Compound; Symmetry; System; Theory; Remark; Result; measured
rhombohedral LaB2C; #166; -; MACE-MPA-0 (machine-learned potential); -; volume 12.8 Å³/atom; -
tetragonal Pt2CoSc3; #123; -; r2SCAN+SOC; -; net moment 0.15 μB/atom; -
orthorhombic AlInZnZr; #47; -; MS-B86bl; -; volume 18.3 Å³/atom; -
rhombohedral FeRh4; #166; -; PBEsol; doubtful; net moment 0.52 μB/atom; -
trigonal AuAgCe2Si2; #156; uniaxially strained by -3% along [1-100]; PBEsol; -; volume 21.0 Å³/atom; -
hexagonal SiO2; #182; -2.4% [11-20] uniaxial strain, lateral dimensions fixed; Vashishta (force field); doubtful: the cells may differ in a second way, such as a distortion that only some of them made, so their differences needn't come from the stated change; "energy relative to the unstrained cell 0.652 meV/atom; uniaxial stress, positive in tension -1.068 GPa"; -
monoclinic Ti6SiGe5; #5; -; GAM; -; energy of formation -0.58 eV/atom; -
triclinic C16H4Br4N4; #2; -; LDA; -; calculated smallest direct gap 1.567 eV; -
tetragonal LuMg4La3; #123; -; PBEsol; -; density of states within about 0.2 eV of the Fermi level 0.994 states/eV per atom; -
ZrRhAl5; P4/mmm; -0.8% biaxial strain in the (100) plane; vdW-DF3-opt2; -; volume 16.8 Å³/atom; -
α-CF4; #15; -; r2SCAN+D3(BJ); -; volume 11.9 Å³/atom; volume 13.32 Å³/atom (diffraction)
hexagonal SnIn2Fe6Sb; #187; spin polarization neglected; PBEsol; -; "density of states within about 0.4 eV of the Fermi level 2.093 states/eV per atom; energy relative to the ferromagnetic start 362.0 meV per Fe atom"; -
orthorhombic PbFBr; #63; -; r2SCAN+rVV10; doubtful; hole mass (harmonic mean over directions) 0.518 m_e; -
hexagonal Ti5Ge3C; #193; -; N12; -; energy of formation -0.91 eV/atom; -
monoclinic MnNdOTe2; #12; -; PBEsol; -; "density of states within about 0.2 eV of the Fermi level 1.063 states/eV per atom; spin polarisation near the Fermi level 64.76 %; largest spin moment on one atom 3.727 μB"; -
monoclinic SnPdTeSe3; #4; uniaxially strained by -2% along [010]; HSE06; -; calculated smallest direct gap 0.883 eV; -
tetragonal CoHf4Zr; #123; uniaxially strained by +1.2% along [001]; HSE06; -; calculated band gap 0.00 eV; -
orthorhombic InCdZn6Ca8; #65; -; PBEsol; -; volume 24.5 Å³/atom; -
orthorhombic ordered Ge0.5Si3.5C; #44; -; PET-OMat-S (machine-learned potential); -; "shear modulus (Hill average) 69.86 GPa; Young's modulus (Hill average) 172.5 GPa; Poisson's ratio (Hill average) 0.234; Vickers hardness (empirical estimate) 10.55 GPa; longitudinal speed of sound in a polycrystal 8.112 km/s; transverse speed of sound in a polycrystal 4.778 km/s"; -
rhombohedral Co6Nb7; #166; uniaxially strained by +1% along [11-20]; PET-OMat-S (machine-learned potential); -; volume 14.5 Å³/atom; -
alpha-W; -; -; WC; -; density of states within about 0.4 eV of the Fermi level 0.497 states/eV per atom; -
cubic SnCuAg2; #225; -; PBEsol; -; lowest optical phonon at the zone centre (negative if imaginary) 97.61 cm⁻¹; -
rhombohedral WIn3Sc3O12; #146; -; r²SCAN; -; hole mass (harmonic mean over directions) 1.909 m_e; -
tetragonal Al2Pd5Mg; #139; -; r²SCAN; -; energy of formation -0.80 eV/atom; -